Computed values

* Mg8Au3Bi2(0 1 0) surface in Cmmm, 21.9 Å thick film: DFT (r2SCAN) mean density of states in a window of roughly ±0.2 eV centred on E_F 0.267 states/eV per atom
* YTlSSe in P63mc, Te substituting for S, 1 in 8: LC-ωPBE calculated largest gap near E_F 5.912 eV, calculated electronic gap between occupied and empty levels 5.912 eV
* Cu4C4N4Se3S in Cm: hybrid DFT (HSE06) ΔE_f 0.16 eV/atom
* La2AlSi in Pmc21, (010) surface, 12.1 Å film: DFT (r2SCAN) surface energy 1.13 J m⁻²
* Hg2ZnTe3 in I-4m2, point defect Bi_Te (next to 4 Hg), 1 out of 15: DFT (r2SCAN) energy of substitution 1.43 eV
* Pb4SSeTe2 in R-3m, neutral point defect V_Se, supercell of 32 atoms: optB88-vdW calculated electronic gap between occupied and empty levels 0.038 eV
* Co2Si in Pnma: DFT (r2SCAN) unit-cell edge length a 4.854 Å, unit-cell edge length b 3.704 Å, c-axis length 6.967 Å, density 7.740 g/cm^3, mean nearest-neighbour distance 2.290 Å, shortest nearest-neighbor distance 2.272 Å; vs expt.: a = 4.906, b = 3.729, c = 7.09 Å (powder, Guinier X-ray diffraction, on the paper's own axes), density 7.28 g/cm³ (273 K)
* Ca3Al4Sn2 in P31m: DFT (r2SCAN) unit-cell edge length a 7.304 Å, c-axis length 4.631 Å